DFT results

| Compound | Symmetry | Case | Theory | Remark | Result | observed |
|---|---|---|---|---|---|---|
| FeCo2Ni2Pt | Amm2, No. 38 | 1/1 SL | DFT (r2SCAN) | - | magnetic moment per atom 1.4 Bohr magnetons per atom | - |
| Y2SeSF2 | P2/c, No. 13 | 2/2 SL | DFT (r2SCAN) | - | electron effective mass 0.76 m0 | - |
| BaNiS3 | P63/mmc | - | hybrid DFT (HSE06) | - | enthalpy of formation -1.0 eV atom⁻¹ | - |
| LiCu4In | F-43m, No. 216 | - | PET-MAD-S 1.6 (machine-learned potential) | - | enthalpy of formation -0.1 eV atom⁻¹ | - |
| Pd2NiPtSi2 | Pmm2, No. 25 | 3/3 SL | MACE-MPA-0 (machine-learned potential) | - | bulk modulus K 177 GPa | - |
| NaPoS2 | I41/amd, No. 141 | - | hybrid DFT (HSE06) | - | near-Fermi-level density of states (DOS, window half-width ≈ 0.4 eV) 0.178 states/eV per atom | - |
| PbSnTeSe | Pm, No. 6 | 1/1 SL | DFT-PBEsol | - | average volume per atom 31 Å³ per atom | - |
| TiNb | P-6m2, No. 187 | 3/3 SL | DFT (LDA) | - | near-Fermi-level density of states (DOS, window half-width ≈ 0.4 eV) 1.456 states/eV per atom | - |
| Co2Zn2SnGe | Cm | 2 + 2 superlattice | vdW-DF | - | near-Fermi-level density of states (DOS, window half-width ≈ 0.4 eV) 0.603 states/eV per atom | - |
| Sc6Ru4FeCo | P4/mmm, No. 123 | 2/2 SL | hybrid DFT (HSE06) | doubtful: it includes the strain energy of another functional's geometry | enthalpy of formation -0.6 eV atom⁻¹ | - |
| Mg2RuAg | P4/mmm | - | rev-vdW-DF2 | - | near-Fermi-level density of states (DOS, window half-width ≈ 0.4 eV) 0.548 states/eV per atom | - |
| ZnCdAs4 | P2221, No. 17 | 2/2 SL | DFT-PBEsol | - | modulus of rigidity (Hill average) 24.26 GPa; E_VRH 62.58 GPa; Hill-averaged Poisson ratio 0.290; polycrystalline P-wave velocity 3.754 km/s; isotropic aggregate VS 2.042 km/s; θD from the mean sound velocity 239.5 K | - |
| V2SnSb | Pmma, No. 51 | 2/2 SL | PBEsol+DMFT | - | calculated band gap 0.0 eV | - |
| TaSi | Pnma | - | DFT-PBEsol | - | near-Fermi-level density of states (DOS, window half-width ≈ 0.4 eV) 0.531 states/eV per atom | - |
| Nb6AlSb | Pm-3, No. 200 | 1/1 SL | hybrid DFT (HSE06) | doubtful: it includes the strain energy of another functional's geometry | enthalpy of formation -0.3 eV atom⁻¹ | - |
| HfTiW4N2 | P4mm, No. 99 | 1/1 SL | hybrid DFT (HSE06) | - | average volume per atom 13 Å³ per atom | - |
| ScZr3P2 | I4mm, No. 107 | - | DFT (LDA) | - | near-Fermi-level density of states (DOS, window half-width ≈ 0.4 eV) 0.603 states/eV per atom | - |
| Mo2Ag2CuAl3 | P4mm | - | DFT-PBEsol | - | enthalpy of formation 0.1 eV atom⁻¹ | - |
| ZrRhPdAg | Pmmm | - | SCAN | - | average volume per atom 16 Å³ per atom | - |
| Te2As2S | - | sheet, two layers, parallel, Te over S | HSE06+D3 | - | CBM depth below vacuum 3.9 eV | - |
| ZnCN2 | R-3m, No. 166 | - | DFT-PBEsol | doubtful | harmonic mean of the directional hole effective masses 0.867 m0 | - |
| AuNiO2 | R-3m | - | DFT (r2SCAN) | - | calculated band gap 0.0 eV | - |
| PtMg3 | Pm-3m, No. 221 | - | DFT (r2SCAN) | - | enthalpy of formation -0.5 eV atom⁻¹ | PtMg3 (P63cm): formation enthalpy = -215.6 kJ/mol (powder, 298 K, solution calorimetry) |
| Fe2CoPdNi4 | P4/mmm | 1 + 1 superlattice | EAM (force field) | - | average volume per atom 12 Å³ per atom | - |